Relaxed structures from a DFT study of Bi on P's site in BP (F-43m)

They can include metastable forms and reference structures, such as a clean host or a free molecule. Learned potentials proposed many of the starting structures, and made any amorphous part.

A periodic cell (B27BiP26), relaxed in r2SCAN with forces of up to 0.12 eV/Å left:
54
Lattice="-6.8043 0 6.8043 0 6.8043 6.8043 -6.8043 6.8043 0" pbc="T T T"
B -2.264 2.266 0.007
B -4.536 4.538 0.007
B -2.262 0.007 2.266
B -4.533 2.271 2.271
B -6.796 4.538 2.267
B -0.148 2.424 2.414
B -4.384 6.651 2.413
P -3.399 3.403 3.397
P -5.653 5.643 3.424
P -7.964 7.957 3.424
B -4.537 0.005 4.538
B -6.798 2.266 4.537
B -9.07 4.538 4.537
B -4.539 4.534 4.543
B -6.797 6.811 4.536
B -9.072 9.068 4.543
B -4.537 9.069 4.536
P -5.663 3.424 5.643
P -10.184 7.947 5.643
P -7.935 5.673 5.663
P -3.4 5.672 5.664
P -5.667 7.94 5.667
P -7.935 10.208 5.665
B -4.408 2.401 6.669
B -0.122 6.676 6.668
B -6.799 4.538 6.812
B -9.071 6.809 6.811
B -4.533 6.805 6.806
B -6.802 9.073 6.806
B -9.07 11.342 6.813
P -7.96 3.429 7.941
P -10.179 5.646 7.941
P -5.668 5.676 7.933
P -7.934 7.94 7.932
P -3.402 7.941 7.932
P -10.179 10.234 7.919
P -5.667 10.204 7.931
P -7.959 12.45 7.919
Bi -12.472 7.94 7.956
B -9.07 4.537 9.07
B -4.538 4.538 9.071
B -6.803 6.806 9.076
B -9.073 9.068 9.071
P -7.936 5.671 10.201
P -10.176 7.922 10.229
P -5.667 7.939 10.197
P -12.485 10.237 10.228
P -7.937 10.208 10.198
P -10.203 12.477 10.198
B -9.066 6.812 11.347
B -13.601 11.344 11.347
P -7.954 7.934 12.446
P -12.477 12.455 12.446
P -10.204 10.207 12.467

A periodic cell (B27BiP26, charge +2), relaxed in r2SCAN with forces of up to 0.24 eV/Å left:
54
Lattice="-6.8043 0 6.8043 0 6.8043 6.8043 -6.8043 6.8043 0" pbc="T T T"
B -2.263 0.019 2.275
B -4.527 2.275 2.272
B -6.784 4.538 2.275
B -0.136 2.43 2.401
B -4.38 6.663 2.401
P -3.393 3.41 3.414
P -5.65 5.654 3.445
P -7.954 7.956 3.445
B -4.53 0.013 4.531
B -6.792 2.272 4.531
B -2.254 2.282 4.534
B -9.063 4.545 4.539
B -4.523 4.546 4.535
B -6.789 6.818 4.541
B -4.534 9.075 4.542
P -5.662 3.437 5.66
P -7.929 5.679 5.681
P -3.402 5.684 5.691
P -10.17 7.947 5.658
P -5.661 7.947 5.688
P -7.924 10.206 5.691
B -4.386 2.42 6.639
B -0.137 6.663 6.628
B -9.068 2.274 6.813
B -11.333 4.539 6.812
B -6.793 4.549 6.812
B -2.26 4.543 6.788
B -9.06 6.815 6.812
B -4.532 6.816 6.816
B -6.792 9.076 6.816
P -7.957 3.438 7.954
P -10.17 5.65 7.954
P -5.665 5.682 7.952
Bi -12.468 7.943 7.966
P -7.927 7.943 7.951
P -3.396 7.949 7.951
P -10.182 10.232 7.977
P -5.657 10.21 7.951
P -7.945 12.465 7.975
B -9.064 4.544 9.067
B -4.539 4.55 9.079
B -6.796 6.813 9.076
B -9.06 9.069 9.078
P -7.931 5.678 10.217
P -5.662 7.946 10.216
P -7.93 10.214 10.219
P -10.198 12.482 10.219
P -10.173 7.94 10.25
P -12.474 10.24 10.25
B -6.803 4.539 11.339
B -9.072 6.803 11.337
P -7.96 7.948 12.459
P -10.198 10.214 12.483
P -12.463 12.452 12.46

A periodic cell (B27BiP26, charge +1, atomic moments summing to 0.7 μB), relaxed in r2SCAN with forces of up to 0.11 eV/Å left:
54
Lattice="-6.8043 0 6.8043 0 6.8043 6.8043 -6.8043 6.8043 0" pbc="T T T"
B -2.267 0.009 2.26
B -6.794 4.533 2.261
B -0.15 2.423 2.399
B -4.384 6.648 2.398
P -3.401 3.402 3.395
P -5.656 5.643 3.425
P -7.964 7.951 3.426
B -2.265 2.269 4.53
B -4.534 4.536 4.53
B -6.797 6.809 4.53
B -4.54 9.067 4.529
P -5.668 3.426 5.64
P -10.181 7.941 5.64
P -7.936 5.67 5.662
P -3.404 5.674 5.669
P -5.668 7.938 5.667
P -7.932 10.203 5.67
B -4.402 2.405 6.638
B -0.132 6.666 6.637
B -6.801 4.538 6.803
B -2.268 4.535 6.791
B -9.07 6.806 6.802
B -4.536 6.806 6.802
B -6.801 9.069 6.802
B -2.268 9.07 6.802
B -4.537 11.339 6.802
P -7.965 3.43 7.938
P -10.178 5.642 7.937
P -5.672 5.674 7.931
P -7.934 7.935 7.931
P -3.404 7.941 7.931
P -10.187 10.227 7.939
P -5.666 10.203 7.93
P -7.957 12.453 7.937
Bi -12.471 7.94 7.959
B -9.071 4.537 9.061
B -4.545 4.539 9.065
B -6.803 6.805 9.066
B -9.07 9.062 9.064
B -4.535 9.073 9.066
P -7.936 5.671 10.199
P -10.18 7.926 10.228
P -5.668 7.938 10.196
P -12.485 10.233 10.228
P -7.938 10.206 10.197
P -10.205 12.473 10.197
B -6.803 4.535 11.333
B -9.073 6.804 11.332
B -4.537 6.808 11.328
B -6.8 9.068 11.328
B -9.071 11.34 11.333
P -7.961 7.936 12.443
P -12.474 12.449 12.442
P -10.206 10.205 12.465

A periodic cell (B64BiP63, charge +1, atomic moments summing to 0.7 μB), relaxed in r2SCAN:
128
Lattice="-9.0723 0 9.0723 0 9.0723 9.0723 -9.0723 9.0723 0" pbc="T T T"
B -2.271 2.267 0.004
B -4.537 4.536 0.001
B -6.807 6.803 0.004
B -2.269 0.005 2.263
B -4.538 2.268 2.268
B -6.804 4.534 2.268
B -2.291 4.561 2.269
B -9.066 6.804 2.265
B -4.515 6.783 2.27
B -0.148 2.427 2.416
B -6.65 8.924 2.424
P -3.409 3.402 3.402
P -5.669 5.662 3.404
P -7.923 7.899 3.44
P -10.239 10.215 3.435
B -9.07 4.535 4.535
B -4.537 4.536 4.538
B -11.338 6.807 4.535
B -2.268 6.807 4.538
B -9.066 9.077 4.537
B -6.809 11.337 4.536
B -2.289 2.275 4.558
B -0.003 4.562 4.562
B -6.802 6.783 4.559
B -4.513 9.073 4.56
P -5.672 3.4 5.665
P -7.94 5.669 5.671
P -3.403 5.668 5.67
P -10.204 7.939 5.669
P -5.668 7.935 5.678
P -12.475 10.2 5.671
P -7.938 10.206 5.673
P -10.208 12.475 5.678
B -4.518 2.272 6.786
B -11.341 4.538 6.804
B -2.269 4.538 6.808
B -6.805 4.559 6.784
B -13.608 6.805 6.804
B -9.072 6.807 6.806
B -4.535 6.806 6.808
B 0 6.785 6.785
B -11.338 9.073 6.806
B -6.804 9.074 6.806
B -9.071 11.341 6.807
B -4.537 11.341 6.805
B -6.804 13.607 6.806
P -7.93 3.435 7.905
P -10.207 5.67 7.938
P -5.672 5.674 7.939
P -12.475 7.938 7.938
P -7.938 7.94 7.938
P -3.407 7.938 7.939
P -14.712 10.211 7.908
P -10.205 10.206 7.939
P -5.671 10.206 7.938
P -12.47 12.472 7.939
P -7.938 12.472 7.939
P -10.206 14.735 7.938
B -6.659 2.426 8.925
B -0.153 8.927 8.918
B -9.071 4.541 9.076
B -4.513 4.56 9.073
B -11.34 6.807 9.074
B -6.806 6.809 9.074
B -2.288 6.784 9.073
B -13.607 9.074 9.078
B -9.072 9.073 9.073
B -4.539 9.075 9.074
B -11.338 11.339 9.074
B -6.804 11.341 9.073
B -9.07 13.606 9.074
P -10.242 3.436 10.218
P -12.475 5.67 10.205
P -7.94 5.672 10.206
P -14.707 7.899 10.221
P -10.206 7.939 10.207
P -5.673 7.94 10.206
Bi -17.014 10.195 10.21
P -12.472 10.204 10.207
P -7.938 10.206 10.205
P -3.405 10.207 10.206
P -14.709 12.508 10.195
P -10.204 12.471 10.206
P -5.671 12.473 10.207
P -12.475 14.742 10.21
P -7.937 14.738 10.206
P -10.241 16.973 10.193
B -6.809 4.54 11.337
B -9.073 6.808 11.34
B -4.538 6.808 11.34
B -11.339 9.073 11.34
B -6.806 9.074 11.341
B -13.608 11.335 11.337
B -9.071 11.34 11.341
B -11.338 13.607 11.34
P -10.209 5.675 12.475
P -12.469 7.936 12.475
P -7.94 7.938 12.472
P -14.706 10.191 12.513
P -10.206 10.204 12.472
P -5.672 10.207 12.472
P -17.025 12.509 12.511
P -12.476 12.472 12.472
P -7.937 12.473 12.473
P -14.744 14.741 12.473
P -10.205 14.742 12.473
P -12.474 17.011 12.473
B -6.805 6.807 13.607
B -9.072 9.074 13.606
B -4.538 9.074 13.606
B -11.34 11.339 13.607
B -6.806 11.339 13.607
B -13.61 13.608 13.607
P -10.207 7.937 14.738
P -12.474 10.205 14.743
P -7.94 10.205 14.739
P -14.744 12.472 14.74
P -10.208 12.475 14.741
P -17.008 14.742 14.743
P -12.475 14.742 14.739
P -14.742 17.009 14.741
B -11.361 9.075 15.857
B -6.809 9.075 15.874
B -9.07 11.338 15.873
P -10.242 10.195 16.976
P -12.475 12.474 17.01
P -14.742 14.742 17.01
P -17.023 16.973 16.976

A periodic cell (B64BiP63), relaxed in r2SCAN:
128
Lattice="-9.0723 0 9.0723 0 9.0723 9.0723 -9.0723 9.0723 0" pbc="T T T"
B -2.268 2.263 0.006
B -6.809 6.802 0.006
B -2.27 0.004 2.265
B -4.539 2.269 2.27
B -6.803 4.534 2.271
B -2.288 4.556 2.269
B -9.067 6.804 2.264
B -0.151 2.419 2.42
B -6.658 8.925 2.414
P -3.407 3.404 3.405
P -5.668 5.667 3.405
P -7.924 7.904 3.438
P -10.242 10.219 3.438
B -6.802 2.27 4.535
B -9.071 4.538 4.54
B -4.536 4.537 4.536
B -11.339 6.804 4.535
B -2.268 6.806 4.537
B -13.605 9.074 4.54
B -9.068 9.077 4.54
B -6.808 11.337 4.537
B -2.287 2.268 4.556
B -0.001 4.557 4.557
B -6.806 6.785 4.556
B -4.516 9.073 4.557
P -5.667 3.405 5.667
P -7.934 5.671 5.671
P -3.402 5.671 5.672
P -10.206 7.939 5.671
P -5.669 7.937 5.674
P -12.472 10.213 5.67
P -7.937 10.207 5.676
P -10.208 12.476 5.676
B -6.808 0.004 6.803
B -9.066 2.262 6.806
B -4.516 2.267 6.785
B -11.339 4.535 6.805
B -6.804 4.558 6.784
B -13.609 6.805 6.805
B -9.072 6.803 6.804
B -4.537 6.807 6.805
B -11.342 9.074 6.804
B -6.803 9.072 6.808
B -2.289 9.074 6.784
B -9.073 11.342 6.807
B -11.339 13.609 6.806
P -7.923 3.438 7.904
P -10.206 5.669 7.94
P -5.668 5.676 7.936
P -12.473 7.938 7.939
P -7.94 7.938 7.939
P -3.405 7.937 7.937
P -14.706 10.219 7.903
P -10.207 10.206 7.938
P -5.669 10.209 7.938
P -12.47 12.477 7.936
P -7.936 12.475 7.938
P -10.208 14.739 7.937
B -6.651 2.42 8.92
B -0.149 8.922 8.924
B -13.606 4.538 9.075
B -9.067 4.538 9.077
B -4.515 4.558 9.072
B -11.342 6.803 9.075
B -6.802 6.808 9.072
B -2.289 6.784 9.074
B -13.605 9.077 9.077
B -9.072 9.073 9.073
B -4.54 9.071 9.072
B -11.338 11.342 9.072
B -6.804 11.342 9.073
B -9.075 13.605 9.072
P -10.241 3.438 10.221
P -12.474 5.669 10.213
P -7.937 5.676 10.208
P -14.707 7.904 10.22
P -10.206 7.938 10.206
P -5.669 7.937 10.21
Bi -17.011 10.207 10.203
P -12.469 10.207 10.209
P -7.938 10.207 10.207
P -3.409 10.205 10.208
P -14.706 12.512 10.191
P -10.208 12.475 10.21
P -5.669 12.476 10.206
P -12.474 14.741 10.203
P -7.94 14.735 10.207
P -10.242 16.975 10.193
B -6.808 4.537 11.337
B -13.589 6.785 11.339
B -9.073 6.808 11.343
B -11.338 9.072 11.343
B -6.804 9.073 11.342
B -13.61 11.336 11.337
B -9.072 11.341 11.342
B -11.343 13.61 11.342
B -13.606 15.874 11.341
P -10.209 5.676 12.477
P -12.471 7.936 12.477
P -7.936 7.937 12.476
P -14.709 10.189 12.51
P -10.207 10.209 12.476
P -5.668 10.204 12.477
P -17.026 12.511 12.51
P -12.475 12.472 12.474
P -7.94 12.475 12.477
P -14.744 14.742 12.475
P -10.204 14.742 12.474
P -12.475 17.011 12.475
B -9.074 9.071 13.606
B -11.342 11.34 13.612
B -13.609 13.608 13.608
B -15.878 15.874 13.612
P -10.208 7.937 14.74
P -12.476 10.202 14.743
P -7.938 10.205 14.736
P -14.743 12.474 14.743
P -10.204 12.471 14.745
P -17.016 14.741 14.743
P -12.474 14.742 14.742
P -14.743 17.011 14.742
B -13.606 11.341 15.876
B -15.877 13.611 15.876
B -18.143 15.857 15.857
P -10.241 10.19 16.977
P -12.472 12.474 17.013
P -14.742 14.743 17.013
P -17.024 16.975 16.976

A periodic cell (B27BiP26, charge +1, net moment 1 μB), relaxed in HSE06 with forces of up to 0.18 eV/Å left:
54
Lattice="-6.8043 0 6.8043 0 6.8043 6.8043 -6.8043 6.8043 0" pbc="T T T"
B -2.269 0.011 2.262
B -6.792 4.531 2.262
B -0.136 2.412 2.386
B -4.396 6.661 2.387
P -3.4 3.403 3.394
P -5.656 5.645 3.423
P -7.961 7.952 3.423
B -2.264 2.268 4.527
B -4.535 4.537 4.528
B -6.797 6.81 4.531
B -4.541 9.066 4.531
P -5.668 3.427 5.64
P -10.181 7.94 5.638
P -7.937 5.671 5.661
P -3.406 5.674 5.668
P -5.67 7.938 5.667
P -7.933 10.202 5.667
B -4.407 2.4 6.639
B -0.128 6.672 6.639
B -6.801 4.54 6.804
B -2.265 4.537 6.788
B -9.07 6.807 6.805
B -4.537 6.806 6.802
B -6.801 9.071 6.803
B -2.268 9.07 6.805
B -4.537 11.336 6.804
P -7.961 3.428 7.938
P -10.181 5.644 7.938
P -5.671 5.675 7.931
P -7.933 7.936 7.931
P -3.404 7.94 7.93
P -10.188 10.225 7.942
P -5.666 10.201 7.931
P -7.952 12.457 7.944
Bi -12.477 7.935 7.961
B -9.071 4.536 9.058
B -4.545 4.54 9.067
B -6.804 6.803 9.067
B -9.069 9.062 9.066
B -4.533 9.072 9.067
P -7.938 5.669 10.198
P -10.18 7.924 10.229
P -5.669 7.938 10.193
P -12.487 10.232 10.228
P -7.936 10.206 10.199
P -10.205 12.475 10.199
B -6.803 4.537 11.334
B -9.072 6.803 11.334
B -4.54 6.809 11.327
B -6.798 9.067 11.328
B -9.071 11.34 11.333
P -7.96 7.937 12.444
P -12.473 12.451 12.446
P -10.205 10.205 12.465

A periodic cell (B27BiP26), relaxed in HSE06 with forces of up to 0.26 eV/Å left:
54
Lattice="-6.8043 0 6.8043 0 6.8043 6.8043 -6.8043 6.8043 0" pbc="T T T"
B -2.261 2.266 0.007
B -4.537 4.539 0.006
B -2.261 0.007 2.266
B -4.534 2.267 2.27
B -6.798 4.539 2.266
B -0.132 2.408 2.399
B -4.398 6.667 2.399
P -3.402 3.402 3.396
P -5.651 5.645 3.419
P -7.96 7.959 3.421
B -4.537 0.005 4.541
B -6.798 2.266 4.542
B -9.069 4.538 4.537
B -4.539 4.538 4.541
B -6.796 6.81 4.535
B -9.071 9.068 4.541
B -4.539 9.069 4.536
P -5.656 3.423 5.645
P -10.186 7.952 5.644
P -7.935 5.674 5.665
P -3.4 5.673 5.668
P -5.668 7.94 5.668
P -7.935 10.207 5.667
B -4.42 2.387 6.682
B -0.111 6.688 6.682
B -6.799 4.535 6.81
B -9.073 6.81 6.811
B -4.534 6.807 6.808
B -6.801 9.074 6.808
B -9.069 11.341 6.815
P -7.958 3.427 7.945
P -10.182 5.648 7.945
P -5.668 5.673 7.931
P -7.934 7.939 7.933
P -3.4 7.94 7.932
P -10.184 10.231 7.915
P -5.667 10.206 7.934
P -7.957 12.454 7.915
Bi -12.471 7.94 7.952
B -9.07 4.538 9.071
B -4.538 4.536 9.071
B -6.799 6.807 9.074
B -9.073 9.069 9.069
P -7.933 5.674 10.2
P -10.178 7.922 10.225
P -5.668 7.94 10.201
P -12.488 10.234 10.224
P -7.935 10.206 10.199
P -10.204 12.477 10.199
B -9.069 6.811 11.345
B -13.599 11.343 11.346
P -7.954 7.927 12.448
P -12.482 12.458 12.449
P -10.204 10.206 12.468

A periodic cell (B27BiP26, charge +2), relaxed in HSE06 with forces of up to 0.31 eV/Å left:
54
Lattice="-6.8043 0 6.8043 0 6.8043 6.8043 -6.8043 6.8043 0" pbc="T T T"
B -2.264 2.273 0.011
B -4.531 4.538 0.011
B -2.266 0.022 2.275
B -4.525 2.277 2.274
B -6.781 4.536 2.275
B -0.134 2.421 2.392
B -4.389 6.663 2.392
P -3.391 3.412 3.413
P -5.652 5.654 3.446
P -7.953 7.954 3.446
B -4.533 0.013 4.528
B -6.792 2.269 4.528
B -2.253 2.283 4.533
B -9.065 4.543 4.54
B -4.522 4.547 4.534
B -6.789 6.818 4.545
B -4.534 9.075 4.544
P -5.667 3.439 5.657
P -7.931 5.678 5.679
P -3.399 5.686 5.689
P -10.169 7.941 5.656
P -5.662 7.946 5.688
P -7.922 10.209 5.689
B -4.387 2.419 6.624
B -0.131 6.67 6.63
B -2.26 4.543 6.784
B -6.793 4.551 6.814
B -9.059 6.814 6.815
B -4.53 6.815 6.815
B -6.793 9.077 6.815
P -5.666 5.685 7.95
P -7.924 7.942 7.95
P -3.399 7.95 7.95
P -5.657 10.207 7.95
P -7.957 3.438 7.954
P -10.17 5.65 7.953
Bi -12.465 7.948 7.991
P -10.188 10.226 7.982
P -7.941 12.469 7.983
B -9.063 4.544 9.066
B -4.541 4.552 9.08
B -6.798 6.811 9.078
B -9.058 9.067 9.08
P -7.932 5.676 10.218
P -10.177 7.937 10.247
P -5.662 7.946 10.211
P -12.477 10.236 10.247
P -7.928 10.215 10.219
P -10.198 12.483 10.219
B -6.799 4.541 11.338
B -9.07 6.807 11.336
P -7.956 7.949 12.463
P -10.198 10.214 12.486
P -12.463 12.456 12.464

A periodic cell (B27BiP26, charge +1, net moment 1 μB), relaxed in DD-RSH-CAM with forces of up to 0.14 eV/Å left:
54
Lattice="-6.8043 0 6.8043 0 6.8043 6.8043 -6.8043 6.8043 0" pbc="T T T"
B -2.269 0.011 2.262
B -6.792 4.532 2.262
B -0.141 2.416 2.39
B -4.392 6.657 2.391
P -3.4 3.403 3.394
P -5.656 5.645 3.423
P -7.961 7.952 3.423
B -2.264 2.268 4.527
B -4.535 4.537 4.529
B -6.797 6.81 4.531
B -4.541 9.066 4.531
P -5.668 3.427 5.64
P -10.181 7.939 5.638
P -7.937 5.671 5.66
P -3.406 5.674 5.668
P -5.67 7.938 5.667
P -7.933 10.202 5.667
B -4.404 2.403 6.636
B -0.131 6.668 6.636
B -6.8 4.54 6.804
B -2.265 4.537 6.788
B -9.07 6.807 6.805
B -4.537 6.806 6.803
B -6.801 9.071 6.803
B -2.268 9.069 6.805
B -4.538 11.336 6.804
P -7.961 3.428 7.937
P -10.18 5.644 7.938
P -5.671 5.675 7.931
P -7.933 7.936 7.931
P -3.404 7.94 7.931
P -10.188 10.226 7.941
P -5.666 10.201 7.932
P -7.953 12.456 7.944
Bi -12.477 7.935 7.959
B -9.071 4.536 9.058
B -4.545 4.54 9.067
B -6.804 6.803 9.067
B -9.07 9.062 9.066
B -4.533 9.072 9.067
P -7.938 5.669 10.198
P -10.179 7.924 10.229
P -5.669 7.938 10.193
P -12.487 10.233 10.228
P -7.936 10.206 10.198
P -10.205 12.475 10.199
B -6.802 4.537 11.334
B -9.072 6.803 11.334
B -4.54 6.809 11.328
B -6.798 9.067 11.328
B -9.071 11.34 11.333
P -7.96 7.938 12.444
P -12.473 12.45 12.445
P -10.205 10.205 12.465

A periodic cell (B27BiP26), relaxed in DD-RSH-CAM with forces of up to 0.19 eV/Å left:
54
Lattice="-6.8043 0 6.8043 0 6.8043 6.8043 -6.8043 6.8043 0" pbc="T T T"
B -2.261 2.266 0.007
B -4.537 4.539 0.007
B -2.261 0.007 2.267
B -4.534 2.267 2.27
B -6.798 4.539 2.266
B -0.137 2.413 2.403
B -4.393 6.662 2.404
P -3.402 3.402 3.396
P -5.651 5.645 3.419
P -7.961 7.959 3.421
B -4.537 0.005 4.541
B -6.798 2.266 4.542
B -9.069 4.538 4.538
B -4.539 4.538 4.542
B -6.796 6.81 4.535
B -9.071 9.067 4.541
B -4.539 9.069 4.536
P -5.656 3.424 5.644
P -10.186 7.951 5.643
P -7.935 5.674 5.664
P -3.4 5.673 5.668
P -5.668 7.94 5.667
P -7.935 10.206 5.666
B -4.416 2.391 6.678
B -0.114 6.684 6.678
B -6.798 4.535 6.81
B -9.073 6.81 6.812
B -4.534 6.807 6.808
B -6.801 9.074 6.809
B -9.069 11.341 6.816
P -7.958 3.428 7.945
P -10.182 5.648 7.944
P -5.668 5.673 7.931
P -7.934 7.939 7.932
P -3.4 7.94 7.932
P -10.183 10.231 7.915
P -5.667 10.206 7.934
P -7.957 12.453 7.915
Bi -12.471 7.94 7.953
B -9.07 4.538 9.071
B -4.538 4.536 9.071
B -6.799 6.807 9.074
B -9.073 9.069 9.069
P -7.933 5.674 10.2
P -10.178 7.922 10.225
P -5.668 7.94 10.201
P -12.488 10.234 10.225
P -7.935 10.206 10.199
P -10.204 12.477 10.199
B -9.069 6.812 11.346
B -13.599 11.343 11.346
P -7.955 7.927 12.448
P -12.482 12.457 12.449
P -10.204 10.206 12.468

A periodic cell (B27BiP26, charge +2), relaxed in DD-RSH-CAM with forces of up to 0.26 eV/Å left:
54
Lattice="-6.8043 0 6.8043 0 6.8043 6.8043 -6.8043 6.8043 0" pbc="T T T"
B -2.264 2.273 0.011
B -4.531 4.538 0.011
B -2.265 0.022 2.275
B -4.525 2.277 2.274
B -6.781 4.536 2.275
B -0.137 2.425 2.396
B -4.385 6.659 2.396
P -3.391 3.412 3.413
P -5.652 5.653 3.447
P -7.954 7.954 3.446
B -4.533 0.013 4.528
B -6.791 2.269 4.528
B -2.252 2.283 4.533
B -9.065 4.543 4.54
B -4.522 4.547 4.534
B -6.789 6.818 4.545
B -4.534 9.075 4.544
P -5.667 3.44 5.656
P -7.931 5.678 5.679
P -3.399 5.686 5.689
P -10.169 7.941 5.655
P -5.662 7.946 5.689
P -7.922 10.209 5.689
B -4.383 2.423 6.62
B -0.135 6.666 6.627
B -2.26 4.543 6.785
B -6.793 4.551 6.815
B -9.059 6.814 6.815
B -4.53 6.815 6.816
B -6.793 9.077 6.815
P -5.666 5.685 7.95
P -3.399 7.95 7.95
P -7.957 3.439 7.953
P -10.17 5.649 7.953
Bi -12.466 7.948 7.988
P -7.924 7.942 7.95
P -10.187 10.227 7.982
P -5.657 10.207 7.95
P -7.942 12.468 7.983
B -9.063 4.544 9.065
B -4.541 4.552 9.08
B -6.798 6.811 9.079
B -9.058 9.067 9.08
P -7.932 5.676 10.218
P -10.177 7.937 10.247
P -5.662 7.946 10.211
P -12.477 10.236 10.247
P -7.928 10.215 10.219
P -10.197 12.483 10.219
B -6.798 4.541 11.338
B -9.071 6.807 11.336
P -7.957 7.95 12.462
P -10.198 10.214 12.486
P -12.462 12.455 12.464
